First-principles data

compound & space group & system & functional & remark & result & observed \\
\hline
C22H18B2 & P21/c & at 8 GPa & r2SCAN0 & - & calculated energy gap 3.04 eV & - \\
CoNiAl12 & P-1 & - & DFT (PBEsol) & - & cell volume per atom 15.2 A^3/atom & - \\
TiMnTe$_4$ & C2/m & - & r2SCAN+rVV10 & - & cell volume per atom 27.2 A^3/atom & - \\
indium(I) selenide & C2/m & - & DFT (PBEsol) & - & density 6.514 g/cm³; mean nearest-neighbour distance 2.814 Å; lattice constant a 11.88 Å; unit cell dimension b 4.348 Å; unit-cell parameter c 7.962 Å; lattice angle β of the conventional cell 130.0 ° & In2Se (phase not stated): density = 6.17 g/cm³ \\
Zr$_2$W$_3$Cr & R$\bar{3}$m & - & r2SCAN meta-GGA & - & density 12.33 g/cm³; mean nearest-neighbour distance 2.775 Å; lattice constant a 5.365 Å; unit-cell parameter c 12.74 Å; ⟨d$_{NN}$⟩ (W site, 12-fold coordination) 2.885 Å & - \\
CuAg$_6$Sn$_2$ & P$\bar{6}$2m & - & DFT (PBEsol) & - & cell volume per atom 17.8 A^3/atom & - \\
LaMnAl6 & P4/mmm & spins alternating (001) planes & MS-B86bl & - & density of states N(E) averaged over approximately E$_F$ ± 0.4 eV 0.383 states/eV per atom; maximum local spin moment 2.778 μ_B & - \\
SrPt2SiGe & I4mm & - & MACE-MPA-0 (machine-learned potential) & without LO-TO splitting & highest Γ-point phonon frequency 264 cm⁻¹ & - \\
TiCo & Pm$\bar{3}$m & under uniaxial strain of -1.2% in the [111] direction & WC & - & cell volume per atom 12.7 A^3/atom & - \\
MoReS$_4$ & P$\bar{6}$m2 & - & rev-vdW-DF2 & - & lattice constant a 3.175 Å; unit-cell parameter c 12.14 Å; density 6.428 g/cm³; mean nearest-neighbour distance 2.408 Å & - \\
MnRh$_2$In & P4/mmm & - & SevenNet-0 (machine-learned potential) & - & cell volume per atom 15.6 A^3/atom & - \\
CuNb$_2$Sb$_3$ & P$\bar{4}$m2 & - & rev-vdW-DF2 & - & E$_{form}$ -0.10 eV/atom & - \\
NaCl-type gallium nitride & - & - & PET-MAD-S 1.6 (machine-learned potential) & - & cell volume per atom 9.4 A^3/atom & GaN (P63mc): volume = 11.52 Å³/atom (diffraction) \\
rhombohedral As$_{2}$Ga$_{2}$S$_{3}$Te$_{3}$ & No. 160 & -1% (0001) biaxial strain & rev-vdW-DF2 & - & cell volume per atom 23.1 A^3/atom & - \\
Sr$_2$NiO$_4$ & I4/mmm & ↑↓↑↓ spin stacking of (110) planes & DFT (PBEsol) & - & cell volume per atom 12.5 A^3/atom & - \\
ordered CsPbI$_{0.75}$Cl$_{2.25}$ & Pm & ε$_{biax}$ = +1% in the (100) plane & DFT-LDA & - & calculated smallest direct gap 2.490 eV & - \\
TaCrIr6 & P4/mmm & - & DFT-LDA & - & density of states N(E) averaged over approximately E$_F$ ± 0.2 eV 0.645 states/eV per atom; near-E$_F$ spin polarization 39.72 %; Voigt–Reuss–Hill shear modulus 234.3 GPa; Hill Young's modulus E$_H$ 580.1 GPa; elastic stiffness coefficient c$_{11}$ 710.0 GPa; elastic stiffness coefficient c$_{12}$ 148.4 GPa & - \\
C$_6$F$_8$O$_4$ & P$\bar{1}$ & - & rVV10 & doubtful & electron effective mass 5.26 m_0 & - \\
TiVCr & Imma & - & r2SCAN meta-GGA & - & cell volume per atom 14.0 A^3/atom & - \\
TiMo$_3$SSe$_7$ & Pm & - & vdW-DF-C09 & - & calculated energy gap 0.00 eV & - \\
C$_8$H$_7$Cl$_4$N$_2$O$_2$ & P2$_1$/m & at a pressure of 4.5 GPa & r2SCAN+rVV10 & - & cell volume per atom 9.9 A^3/atom & C8H7Cl4N2O2 (P21/m) at ambient pressure: volume = 11.99 Å³/atom (100 K, diffraction) \\
LuSe$_2$ & Pmmn & under uniaxial strain of +1.5% in the [100] direction & DFT (PBEsol) & - & lattice constant a 4.020 Å; unit cell dimension b 3.946 Å; unit-cell parameter c 8.052 Å; density 8.656 g/cm³; average transverse strain -0.392 % & - \\
scandium disilicide & Cmcm & in the unit cell of ScGe$_2$ & r2SCAN meta-GGA & - & density of states N(E) averaged over approximately E$_F$ ± 0.2 eV 0.399 states/eV per atom & - \\
barium sulfide & P6$_3$/mmc & - & PET-OMat-S (machine-learned potential) & - & cell volume per atom 33.1 A^3/atom & BaS (Fm-3m): volume = 32.58 Å³/atom (diffraction) \\
ScMnPd6 & P4/mmm & - & DFT (PBEsol) & - & compression modulus 173 GPa & - \\
HfSn$_3$S$_6$Se$_2$ & P3m1 & ε$_{biax}$ = -3% in the (10$\bar{1}$0) plane & HSE03 & - & calculated smallest direct gap 1.271 eV & - \\
ordered Sc$_2$Te$_{0.75}$Se$_{2.25}$ & C2 & ε$_{biax}$ = +1.5% in the (010) plane & DFT (PBEsol) & - & energy relative to the unstrained structure 3.020 meV atom⁻¹; mean in-plane stress (negative in compression) 1.445 GPa & - \\
Ca4ZnCu5Sn2 & Amm2 & - & PET-OMAD-S (machine-learned potential) & without LO-TO splitting & highest Γ-point phonon frequency 207 cm⁻¹ & - \\
VAu$_3$ & P6$_3$/mmc & - & MACE-MPA-0 (machine-learned potential) & not the ground state & E$_{form}$ 0.05 eV/atom & - \\
ScRh$_4$In$_3$ & Pmmm & under uniaxial strain of +1.5% in the [010] direction & r2SCAN meta-GGA & - & density of states N(E) averaged over approximately E$_F$ ± 0.2 eV 0.298 states/eV per atom; energy relative to the unstrained structure 1.759 meV atom⁻¹; uniaxial normal stress (compression negative) 2.404 GPa & - \\
CsTlMnCl$_4$Br$_2$ & I$\bar{4}$m2 & - & TASK & - & magnetic moment 0.33 μ_B/atom & - \\
Hg5Se4Te & R3m & -3% biaxial strain in the (0001) plane & r2SCAN meta-GGA & - & cell volume per atom 29.8 A^3/atom & - \\